Simulation summary

Crystal, Symmetry, Theory, Atomic volume [Å³/atom], measured
Al4Si3, R-3m, r2SCAN meta-GGA, 21.1, -
B3PS2, R3m, r2SCAN+rVV10, 13.0, -
Al2MoSe4, P-1, r2SCAN+rVV10, 23.3, -
Ru5B2, P-6m2, r2SCAN meta-GGA, 11.6, -
Co4Pd4Zn, I4/mmm, r2SCAN meta-GGA, 13.2, -
α-GeTe, R3m, r2SCAN+rVV10, 27.2, GeTe (Fm-3m): volume = 27.27 Å³/atom (diffraction)
MnScN2, I41/amd, r2SCAN meta-GGA, 10.6, -
Zn2SiO4-III, Pnma, GGA-PBEsol, 12.4, Zn2SiO4 (R-3): volume = 12.52 Å³/atom (diffraction)
K3Ta2TcO8F, P4/mmm, r2SCAN meta-GGA, 12.8, -
Cu2NiCl6, C2/m, r2SCAN+U, 22.4, -
VMnIn2, P-1, r2SCAN meta-GGA, 19.8, -
BiSc3O6, P2/c, r2SCAN+rVV10, 12.8, -
CuCoF3, Pmn21, r2SCAN+U, 12.3, -
Gd3Nb4O3, I4/mmm, r2SCAN meta-GGA, 17.0, -
CaRu2Se5, Pmmn, r2SCAN meta-GGA, 21.9, -
Zr5C4Sb, R-3m, r2SCAN meta-GGA, 15.1, -
CoPd7Be8, Pm-3m, r2SCAN meta-GGA, 10.8, -
CoIn, P6/mmm, r2SCAN meta-GGA, 17.8, -
BaScCo3, C2/m, r2SCAN meta-GGA, 24.5, -
HgS2, P-421m, r2SCAN+rVV10, 22.4, -
FeRhO2(SO4), P-1, r2SCAN+U+rVV10, 11.0, -
BaMn2N2, I4/mmm, r2SCAN meta-GGA, 14.6, -
Li3FeN2, I-42d, HSE06 hybrid DFT, 9.1, -
SrZr2NbN5, Cmc21, r2SCAN meta-GGA, 13.2, -
Sr3Co2Rh2, Immm, r2SCAN meta-GGA, 24.5, -
Ag2InAlO4, R-3m, r2SCAN meta-GGA, 12.3, -
wurtzite MgS, P63mc, r2SCAN meta-GGA, 22.7, MgS (Fm-3m): volume = 17.61 Å³/atom (diffraction)
Ti4B2N, Pmn21, r2SCAN meta-GGA, 11.3, -
TaNb2Te5, C2/m, r2SCAN+rVV10, 25.9, -
GdInO2, C2/m, r2SCAN meta-GGA, 16.5, -
CrNiSi, Pnma, r2SCAN meta-GGA, 12.3, -
Fe11O16, Pm, r2SCAN+U, 11.1, -